formula & symmetry & functional & result & expt. \\
\hline
CsCrTeO$_6$ & #149 & HSE06 & computed least direct gap 2.73 eV; computed band gap with spin-orbit coupling 2.66 eV & - \\
ordered TiPdSn$_{0.5}$Ge$_{0.5}$ & #6 & HSE06 & computed least direct gap 0.82 eV; computed band gap with spin-orbit coupling 0.79 eV; computed least direct gap with spin-orbit coupling 0.79 eV & - \\
Tl$_2$CaCeSe$_4$ (thallium calcium cerium selenide) & #10 & HSE06 & computed least direct gap 1.25 eV; computed band gap with spin-orbit coupling 0.70 eV; computed least direct gap with spin-orbit coupling 1.17 eV & - \\
AgInMo$_2$O$_8$ (silver indium molybdenum oxide) & #164 & HSE06 & computed least direct gap 4.76 eV; computed band gap with spin-orbit coupling 4.63 eV & AgInMo2O8 (phase not stated): optical gap 2.25 eV (powder, nanostructure, hydrothermal nanosheets, UV-vis diffuse reflectance) \\
Rb$_2$CaCe$_2$Se$_6$ (rubidium calcium cerium selenide) & #12 & HSE06 & computed least direct gap 2.09 eV; computed band gap with spin-orbit coupling 1.98 eV & - \\
pyrochlore Mn$_2$Sb$_2$O$_7$ & - & HSE06 & computed least direct gap 1.76 eV; computed band gap with spin-orbit coupling 1.69 eV & - \\
Y$_3$Ag$_3$HfSe$_8$ (yttrium silver hafnium selenide) & #166 & HSE06 & computed least direct gap 2.09 eV; computed band gap with spin-orbit coupling 1.92 eV; computed least direct gap with spin-orbit coupling 1.96 eV & - \\
CaF$_2$ (calcium fluoride) & #62 & GW (G0W0@r²SCAN) & computed least direct gap 12.19 eV; quasiparticle weight at valence top 0.81; quasiparticle weight at conduction bottom 0.89 & CaF2 (Fm-3m): smallest direct gap 12.1 eV (far-UV reflectance) \\
Yb2CoFeO6 & C2/m & HSE06 & computed least direct gap 3.39 eV & - \\
SrSbO$_2$Cl & #63 & HSE06 & computed least direct gap 4.28 eV; computed band gap with spin-orbit coupling 4.19 eV; computed least direct gap with spin-orbit coupling 4.26 eV & - \\
YbOCl & #166 & HSE06 & computed least direct gap 4.35 eV & - \\
Gd$_2$H$_2$I$_3$Cl & #156 & HSE06 & computed least direct gap 4.14 eV; computed band gap with spin-orbit coupling 3.65 eV & - \\